Calculated properties

Compound; Symmetry; Method; Result; experiment
F8 In1 La1 Na2; Pmmm, No. 47; r2SCAN meta-GGA; "me* along a 0.65 mₑ; electron effective mass along the b axis 0.80 mₑ; electron mass parallel to the c-axis 0.92 mₑ"; -
B8 Ca1 H4 O15; P2_1, No. 4; r2SCAN meta-GGA; "electron effective mass along the b axis 0.58 mₑ; effective mass of electrons at an angle of 6° to the crystallographic a axis 0.69 mₑ; electron effective mass at 6° from the normal to the ab plane 0.74 mₑ"; -
CuRuBr6; C2/m; r2SCAN+rVV10; "effective electron mass m*e (∥ [101]) 0.63 mₑ; effective electron mass at 5° to the [10−1] direction 24 mₑ; electron effective mass along the b axis 26 mₑ"; -
GaAs; P42/mnm; r2SCAN+rVV10; "ab-plane effective electron mass 0.20 mₑ; electron mass parallel to the c-axis 0.36 mₑ"; GaAs (zinc blende, F-43m): electron mass = 0.0665 m_e (cyclotron resonance), electron mass = 0.067 m_e (0 K)
rhombohedral Cr2S3; R-3; r2SCAN meta-GGA; "ab-plane effective electron mass 1.6 mₑ; electron mass parallel to the c-axis 0.62 mₑ"; -
MgP2; Pna21; r2SCAN meta-GGA; "electron mass parallel to the c-axis 0.45 mₑ; electron effective mass along the b axis 0.74 mₑ; me* along a 0.85 mₑ"; -
Al1 Fr1 H4; I4_1/amd, No. 141; r2SCAN meta-GGA; "ab-plane effective electron mass 0.51 mₑ; electron mass parallel to the c-axis 1.3 mₑ"; -
Y2Bi2O7; P21; r2SCAN meta-GGA; "electron effective mass along the b axis 1.6 mₑ; electron effective mass at 17° from the normal to the bc plane 45 mₑ"; -